Calculated properties

| compound | space group | experimental value | method | remark | enthalpy of formation [eV/atom] |
|---|---|---|---|---|---|
| ordered CuAlSe0.5S1.5 | C2 | - | rev-vdW-DF2 | doubtful: it includes the strain energy of another functional's geometry | -0.86 |
| ScPS2 | C2/c | - | DFT (PBEsol) | - | -0.93 |
| MgScPtAg | F-43m | - | DFT-LDA | - | -0.72 |
| Ni6Pt2PdMn3 | C2/m | - | DFT (PBEsol) | - | -0.16 |
| AlPt3 | Pm-3m | AlPt3 (P4/mbm): formation enthalpy = -280 kJ/mol, or -0.7255 eV/atom (quoted from the de Boer 1988 and Pretorius 1991 compilations) | OFR2 | - | -0.69 |
| Li2SrTe2 | I4/mmm | - | r2SCAN meta-GGA | - | -1.44 |
| ZrNbMoIr | F-43m | - | MACE-MPA-0 (machine-learned potential) | - | -0.41 |
| Au3NbSe2Te2 | Cmm2 | - | rSCAN | doubtful: it includes the strain energy of another functional's geometry | -0.36 |
| Cu9Au2Al | P-3m1 | - | MACE-MPA-0 (machine-learned potential) | - | -0.07 |
| VNb2Hf2N5 | P3m1 | - | rSCAN | doubtful: it includes the strain energy of another functional's geometry | -1.42 |
| GaRhNbLi | F-43m | - | r2SCAN meta-GGA | - | -0.59 |
| ordered ScSe0.5Te0.5 | R3m | - | DFT (PBEsol) | - | -1.37 |
| Hf5Hg | P4/mmm | - | HSE06 hybrid DFT | - | -0.04 |
| Cu3Nb | Pm-3m | - | optB88-vdW | - | 0.35 |
| Al2CuPd | P4/mmm | - | HSE06 hybrid DFT | doubtful: it includes the strain energy of another functional's geometry | -0.65 |
| In2Sc3N5 | C2/m | - | HSE06 hybrid DFT | doubtful: it includes the strain energy of another functional's geometry | -1.12 |